{"compound": "SnGe2SiO8", "space_group": "P3", "system": "at 5 GPa", "method": "PBE", "a [Å]": 5.025, "unit-cell parameter c [Å]": 9.290, "calculated density [g/cc]": 3.433, "average nearest-neighbor distance [Å]": 1.700, "shortest center-to-vertex distance in the Si coordination polyhedron [Å]": 1.601, "maximum first-shell Si–neighbour separation r_max [Å]": 1.630}
{"compound": "cubic AgCu2Sn", "space_group": "F-43m, No. 216", "method": "PBE", "a [Å]": 6.402, "calculated density [g/cc]": 8.952, "average nearest-neighbor distance [Å]": 2.772}
{"compound": "trigonal ordered Cd0.25Hg0.25Zn0.5S", "space_group": "P3m1, No. 156", "system": "(0001) in-plane biaxial strain of -1.2%", "method": "PBEsol", "a [Å]": 3.897, "unit-cell parameter c [Å]": 13.22, "calculated density [g/cc]": 5.463, "average nearest-neighbor distance [Å]": 2.367, "shortest center-to-vertex distance in the Hg coordination polyhedron [Å]": 2.497, "maximum first-shell Hg–neighbour separation r_max [Å]": 2.510}
{"compound": "orthorhombic Na2AuP", "space_group": "Cmcm, No. 63", "system": "+1% strain applied along the [001] axis", "method": "PBE", "a [Å]": 8.753, "b-axis lattice constant [Å]": 6.752, "unit-cell parameter c [Å]": 6.024, "calculated density [g/cc]": 5.110, "average nearest-neighbor distance [Å]": 2.669, "shortest center-to-vertex distance in the P coordination polyhedron [Å]": 2.406}
{"compound": "chalcopyrite CuBS2", "system": "(001) in-plane biaxial strain of +1.2%", "method": "PBEsol", "a [Å]": 5.005, "unit-cell parameter c [Å]": 8.893, "calculated density [g/cc]": 4.128, "average nearest-neighbor distance [Å]": 2.022, "shortest center-to-vertex distance in the S coordination polyhedron [Å]": 1.943, "maximum first-shell S–neighbour separation r_max [Å]": 1.943, "measured": "unstrained CuBS2 (I-42d): a = 5.044, c = 8.947 Å (powder X-ray diffraction)"}
{"compound": "tetragonal ordered Sc0.5Al0.5N", "space_group": "P4/mmm, No. 123", "method": "PBE", "a [Å]": 3.063, "unit-cell parameter c [Å]": 4.352, "calculated density [g/cc]": 4.066, "average nearest-neighbor distance [Å]": 2.166}
{"compound": "rhombohedral CoNi3Si8", "space_group": "R-3m, No. 166", "system": "(0001) in-plane biaxial strain of +1%", "method": "PBE", "a [Å]": 3.863, "unit-cell parameter c [Å]": 37.25, "calculated density [g/cc]": 4.757, "average nearest-neighbor distance [Å]": 2.328, "shortest center-to-vertex distance in the Si coordination polyhedron [Å]": 2.285, "maximum first-shell Si–neighbour separation r_max [Å]": 2.726}
{"compound": "Zn2SnGeO6", "space_group": "R3", "method": "PBE", "a [Å]": 5.221, "unit-cell parameter c [Å]": 14.11, "calculated density [g/cc]": 6.253, "average nearest-neighbor distance [Å]": 1.971}
{"compound": "trigonal HfSeTe", "space_group": "P3m1, No. 156", "system": "+3% strain applied along the [1-100] axis", "method": "PBE+D3(BJ)", "a [Å]": 3.874, "unit-cell parameter c [Å]": 6.338, "calculated density [g/cc]": 7.903, "average nearest-neighbor distance [Å]": 2.735, "shortest center-to-vertex distance in the Te coordination polyhedron [Å]": 2.880, "maximum first-shell Te–neighbour separation r_max [Å]": 2.903}
{"compound": "Ti3Ta3Ru4Cu2", "space_group": "P-3m1", "system": "+1.2% biaxial strain in the (0001) plane", "method": "r2SCAN", "a [Å]": 4.429, "unit-cell parameter c [Å]": 10.68, "calculated density [g/cc]": 11.14, "average nearest-neighbor distance [Å]": 2.649, "shortest center-to-vertex distance in the Ti coordination polyhedron [Å]": 2.623, "maximum first-shell Ti–neighbour separation r_max [Å]": 3.140}
{"compound": "trigonal LaYO3", "space_group": "P-3m1, No. 164", "method": "PBEsol", "a [Å]": 3.777, "unit-cell parameter c [Å]": 11.83, "calculated density [g/cc]": 6.266, "average nearest-neighbor distance [Å]": 2.333, "shortest center-to-vertex distance in the Y coordination polyhedron [Å]": 2.240, "maximum first-shell Y–neighbour separation r_max [Å]": 2.247}
{"compound": "Co2BO3F", "space_group": "Pnma", "method": "PBE+U", "a [Å]": 9.519, "b-axis lattice constant [Å]": 3.183, "unit-cell parameter c [Å]": 9.513}